Computed values

[PET-MAD-S 1.6 (machine-learned potential)] RuCuAl4 (R-3m), (11-20) surface, 8.2 Å film: surface energy = 1.44 J/m2
[PBE+SOC] ferroelectric lithium tantalate: calculated band gap = 3.61 eV; vs experimental value: band gap = 4.8 eV
[DFT-HSE06] MgO₂Zn (No. 156): calculated smallest direct gap = 3.345 eV; vs experimental value: MgO2Zn (alloy, P63mc): band gap = 4.5 eV (film)
[DFT-PBEsol] In₄Li₅ (No. 164), Al on the In site (Al_In) (next to 3 In and 11 Li), 1 in 16: lattice constant a = 4.694 Å, lattice constant c = 8.755 Å, mean distance from the doped site to its 14 nearest neighbours = 3.060 Å, change in volume per atom = -0.969 %
[DFT-PBE] SnGe4Si7 (P1), neutral Si interstitial, 24-atom cell, from the pure elements: formation energy = 3.22 eV
[HSEsol] (0 1 0) AsGaInSb surface (No. 25), 11.0 Å film: calculated smallest direct gap = 0.728 eV
[DFT-HSE06] cubic SrTiO3 (Pm-3m), Nb substituting for Ti, 1 in 8: calculated gap between filled and empty levels = 0.000 eV
[rSCAN] MgPbSSe (R3m), Sb substituting for S, 1 in 7 (remark: doubtful: it includes the strain energy of another functional's geometry): substitution energy = 2.70 eV
[DFT-PBEsol] Y3LuO3S3 (Pm): mean distance from Y to its nearest neighbour = 2.256 Å, mean distance from Lu to its nearest neighbour = 2.200 Å
[r2SCAN+D3(BJ)] S₄SnV (No. 12), two-dimensional crystal, 2 layers: cleavage energy = 0.32 J/m2
[optB88-vdW] 1T-TiSe2 (P-3m1), sheet, 3 layers: work function = 5.54 eV
[PBEsol+D3(BJ)] BiCl₂F₂Na (No. 99), S on the Cl site (S_Cl) (next to 4 Bi, 4 Cl, 4 F and 1 Na), 1 in 8: net spin moment of the cell = 1 μB, largest spin moment on one atom = 0.658 μB
[DFT (LDA)] monoclinic chromium(III) chloride, two-dimensional crystal, 2 layers: electron affinity = 5.19 eV
[HSE06@PBE] N₂Sr₂Zn (No. 69): calculated band gap = 1.69 eV
[revPBE] HfZrC2 (P4/mmm): calculated band gap = 0.00 eV
[DFT-PBEsol] TaNb2P3 (C2) (remark: doubtful: it includes the strain energy of another functional's geometry): formation energy = -1.06 eV/atom